DFT results

Measurements on Zr5Si3 (P63/mcm) find a Debye temperature of 434 K (calorimetric, low-temperature specific heat). Mn5Si3-type Zr5Si3 (space group P63/mcm) was studied in SCAN, where its sound velocity, longitudinal equals 6.57 km s⁻¹, its S-wave velocity V_S equals 3.90 km s⁻¹ and its Debye temperature θ_D equals 479 K.
Experiment gives CeS (Fm-3m) a = 5.778 Å (cubic). cerium monosulfide (space group Fm-3m, cubic) was studied in DFT (PBE), where its length of lattice vector a equals 5.698 angstrom.
Experiment gives PbWO4 (I41/a) a bulk modulus of 67 GPa. tetragonal lead tungstate was studied in RPBE, where its incompressibility equals 55 GPa.
Experimentally, Zr (P63/mmc) has a shear modulus of 36.3 GPa (sound velocities), a Young's modulus of 94.5 GPa (hexagonal, 298 K), a Poisson's ratio of 0.34 (alpha, hcp), a C11 of 143.4 GPa (single crystal, ultrasonic), a C12 of 72.5 GPa (α, single crystal) and a C13 of 65.3 GPa (single crystal, 298 K). Within revPBE, hcp zirconium is found to have an aggregate shear modulus of 35.9 GPa, an isotropic modulus of elasticity E of 95.1 GPa, an effective isotropic Poisson ratio of 0.325, a C11 of 143 GPa, a C12 of 59.9 GPa and a C13 of 62.7 GPa.
As measured, LuCoC2 (Amm2) has a = 3.421, b = 4.488, c = 5.989 Å (295 K, powder X-ray diffraction, on the paper's own axes). Within HSEsol, LuCoC2 (space group Amm2, orthorhombic) is found to have a length of lattice vector a of 3.382 angstrom, a unit-cell parameter b of 4.397 angstrom and a unit-cell parameter c of 5.916 angstrom.
Within HSE06 hybrid DFT, half-Heusler LiCdP (space group F-43m) is found to have a V/N of 18.8 Å^3/atom.
In experiments on CsBr (Pm-3m), the shear modulus is 8.8 GPa (cubic, polycrystal, 293 K), the Young's modulus is 23 GPa (cubic, 293 K, polycrystal average from single-crystal data), the Poisson's ratio is 0.27, the C11 is 30.63 GPa (CsCl type, single crystal, 298 K) and the C12 is 8.4 GPa (single crystal, 293 K, ultrasonic). Within BEEF-vdW, CsCl-type cesium bromide (space group Pm-3m, cubic) is found to have an aggregate shear modulus of 6.18 GPa, an isotropic modulus of elasticity E of 15.6 GPa, an effective isotropic Poisson ratio of 0.263, a C11 of 25.2 GPa, a C12 of 3.9 GPa and a C13 of 3.9 GPa.
Within G₀W₀@r2SCAN, plus r2SCAN's shift by spin-orbit coupling, Ba3Bi2TeO9 (space group P-3c1) (on the r2SCAN structure) is found to have a calculated bandgap of 2.76 eV.
In the lab, YSb (Fm-3m) shows a bulk modulus of 58 GPa. NaCl-type yttrium antimonide was studied in LAK, where its incompressibility equals 58 GPa.
Measurements on Si3N4 (Fd-3m) find a band gap of 4.8 eV (c (cubic)). γ-silicon nitride was studied in HSEsol, where its calculated bandgap equals 4.75 eV.
mercurous fluoride (space group I4/mmm, tetragonal) was studied in r2SCAN+rVV10, corrected for spin-orbit coupling, where its calculated direct gap E_g^dir equals 2.93 eV.
Measurements on TlBr (Pm-3m) find a smallest direct gap of 3.05 eV (optical). CsCl-type thallium bromide (after r2SCAN+rVV10 structural relaxation) was studied in G₀W₀@r2SCAN, where its calculated direct gap E_g^dir equals 3.28 eV.
Ca10Ge16B6O51 (space group Pba2) was studied in PBE0, where its calculated direct gap E_g^dir equals 5.80 eV.
Experimentally, InGaO3 (P63/mmc) has a = 3.31, c = 12.039 Å (database record of J. Inorg. Nucl. Chem. 30). hexagonal InGaO3 (space group P63/mmc) was studied in DFT (PBE), where its length of lattice vector a equals 3.366 angstrom and its unit-cell parameter c equals 12.212 angstrom.
As measured, LiNbO3 (R3c) has a = 5.148, c = 13.863 Å (trigonal, 298 K). Within revPBE, ferroelectric lithium niobate is found to have a length of lattice vector a of 5.241 angstrom and a unit-cell parameter c of 14.139 angstrom.
Within DD-r2SCANH with spin-orbit coupling, Bi2CdS4 (space group C2/m) (on the r2SCAN+rVV10 structure) is found to have a calculated bandgap of 1.60 eV.